Calculated properties

Crystal; Space group; Method; Thermal expansion coefficient along the a axis at room temperature [ppm/°C]; Coefficient of linear thermal expansion (CLTE) parallel to b at room temperature [ppm/°C]; Linear thermal expansion coefficient along the c axis at room temperature [ppm/°C]; measured
CV2; P-3m1; r2SCAN; 5.8; 5.8; 4.5; -
Ca2Si5N8; Cc; r2SCAN; 2.7; 2.1; 2.7; -
AgAsBa; P63/mmc; r²SCAN+rVV10; 13.7; 13.7; 15.9; -
F4Zr; P21/c; r2SCAN; 2.2; 8.0; 9.3; -
BaTi4O9; Pmmn; r2SCAN; 12.6; 6.8; 5.0; linear thermal expansion coefficient = 8.7 10⁻⁶/K (300 to 1000 K), linear thermal expansion coefficient = 9.5 10⁻⁶/K (commercial dielectric resonator ceramic)
Sn2Y; Cmcm; r2SCAN; 16.6; 14.7; 11.9; -
AlPSeZn; R3m; r2SCAN; 5.5; 5.5; 6.1; -
GeS2; I-42d; r2SCAN; 16.7; 16.7; 1.0; GeS2 (amorphous): linear thermal expansion coefficient = 7 10⁻⁶/K
As3Be2PSi2; C2; r2SCAN; 5.1; 5.2; 5.0; -
CuInTe2; I-42d; r²SCAN+rVV10; 8.8; 8.8; 8.7; linear thermal expansion coefficient = 9.29 10⁻⁶/K (300 K, quoted from Novikova), linear thermal expansion coefficient = 7.1 10⁻⁶/K
tetragonal FOY; -; r2SCAN; 12.7; 12.7; 13.8; -
Ga3AlP4; I-42m; r2SCAN; 5.0; 5.0; 4.6; -
high-pressure delta-O5V2; -; r2SCAN; 2.3; 5.7; 15.0; O5V2 (Pmmn): linear thermal expansion coefficient = 17.2 10⁻⁶/K (303 to 902 K, X-ray powder diffraction), linear thermal expansion coefficient = 35.2 10⁻⁶/K (along c, 303 to 902 K, X-ray powder diffraction)
L10 MnPd; P4/mmm; r2SCAN; 16.8; 16.8; 4.3; -
ZrWO4; I41/amd; r²SCAN+U; 7.9; 7.9; 7.7; -
MnPZr; Pnma; r2SCAN; 10.3; 10.0; 12.0; -
AlGaN2; P3m1; r2SCAN; 3.5; 3.5; 3.2; -
Ni2Sc2Sn; P4/mbm; r2SCAN; 9.1; 9.1; 20.0; -
AlF3; Cmcm; r2SCAN; 6.3; 11.8; 15.2; -
O12Sc6W; R-3; r2SCAN; 6.6; 6.6; 8.3; -
Se4V5; C2/m; r2SCAN; 18.6; 7.5; 20.0; -
Mg2Rh; I4/mmm; r2SCAN; 14.2; 14.2; 5.3; -
tetradymite-type Sb2SeTe2; R-3m; r²SCAN+rVV10; 16.0; 16.0; 14.6; -
BaSiO3; P212121; r2SCAN; 13.4; 18.2; 3.7; -
ferroelectric LiNbO3; -; r2SCAN; 16.7; 16.7; 6.8; linear thermal expansion coefficient = 15.4 10⁻⁶/K (in the basal plane, linear coefficient of a quadratic expansion fit), linear thermal expansion coefficient = 2 10⁻⁶/K (along c)
Sr7Zr(BO3)6; R-3; r2SCAN; 14.2; 14.2; -6.3; -
IrO6Sc2; P42/mnm; r2SCAN; 3.0; 3.0; 7.0; -
RuSbS; P21/c; r2SCAN; 6.8; 7.3; 7.0; -
Li4NbO12Ta3; R3; r2SCAN; 15.8; 15.8; 3.2; -
Li4Nb3O12Ta; R3; r2SCAN; 16.0; 16.0; 4.6; -
zircon LuO4V; -; r2SCAN; 1.2; 1.2; 9.0; linear thermal expansion coefficient = 3.6 10⁻⁶/K (in the basal plane, 298 to 1273 K, high-temperature powder XRD), linear thermal expansion coefficient = 11 10⁻⁶/K (single crystal, along c, approximate literature average)
SiZr2; I4/mcm; r2SCAN; 4.8; 4.8; 11.6; -